CuCrS2 (space group P21/m) / r2SCAN+rVV10 / average volume per atom 16 Å³/atom [measured: CuCrS2 (R3m): volume = 16.35 Å³/atom (300 K, diffraction)]